* (10-10)-oriented MgCd2Zn3S6 surface (space group P31m, No. 157), thickness t = 5.9 Å: MGGAC IP 6.70 eV
* Sr2Zn4Ga3Ge (space group C222, No. 21), neutral zinc-on-gallium antisite (5-fold site), pure-element reservoirs, 30-atom supercell: PET-OMAD-S (machine-learned potential) E_form 0.43 eV
* La8P4Se3 (space group C2/m, No. 12): PET-OMat-S (machine-learned potential) bulk modulus K 59 GPa
* Heusler YCu2In (space group Fm-3m), (110) surface, 6.9 Å film: PBEsol E_vac − EF 3.73 eV
* (010)-oriented KCNSe surface (space group P21/c, No. 14), thickness t = 7.5 Å: HSE06 theoretical band gap 4.66 eV
* (001)-oriented Sc5Sb4Se surface (space group Immm, No. 71), thickness t = 10.1 Å: LDA density of states within about 0.2 eV of the Fermi energy 0.423 states/eV per atom
* YRh2NiB (space group P2/m, No. 10), carbon replacing boron, substitution level 1/6: HSE06 density of states within about 0.4 eV of the Fermi energy 0.216 states/eV per atom
* CdZn6O7 (space group Imm2, No. 44), aluminum replacing zinc (site 3 of 3), substitution level 1/12: HSE06 (remark: doubtful: it includes the strain energy of another functional's geometry) energy of substitution -3.07 eV
* L21 TmPd2Sn, antimony replacing tin, substitution level 1/8: PBEsol energy of substitution 0.04 eV
* MoReS4 (space group Cm, No. 8): r2SCAN+D3(BJ) average interlayer spacing 6.098 Å
* (010)-oriented LaZnAl surface (space group Pnma, No. 62), thickness t = 9.3 Å: r²SCAN nearest-neighbor distance averaged over all atoms 2.808 Å, z_max − z_min of the slab's atomic positions 7.048 Å, min. internuclear distance 2.646 Å
* YInO3 (space group Pnma), (100) surface, 5.8 Å film: HISS theoretical band gap 4.12 eV [experiment: bulk YInO3 (P63cm): band gap 3.8 eV (powder, diffuse reflectance edge)]
* RuCu3Al6 (space group P3m1, No. 156), neutral missing copper atom (site 3 of 3), pure-element reservoirs, 40-atom supercell: r²SCAN E_form 1.59 eV
* Sr2Pt3Al4Ge (space group P-4m2, No. 115), lead replacing germanium, substitution level 1/4: r²SCAN lattice parameter a 4.397 Å, cell length c 10.48 Å, mean distance between the dopant and its 4 nearest neighbours 2.748 Å, relative variation of the volume per atom 1.405 %
* Pt3Ir2Al (space group Cmmm): LDA density of states within about 0.4 eV of the Fermi energy 1.020 states/eV per atom
* Ta2WMo6, thin film exposing the (100) face, ~12 Å thick, indexed on the ordered crystal's axes, outermost Mo replaced by Nb: rev-vdW-DF2 theoretical band gap 0.00 eV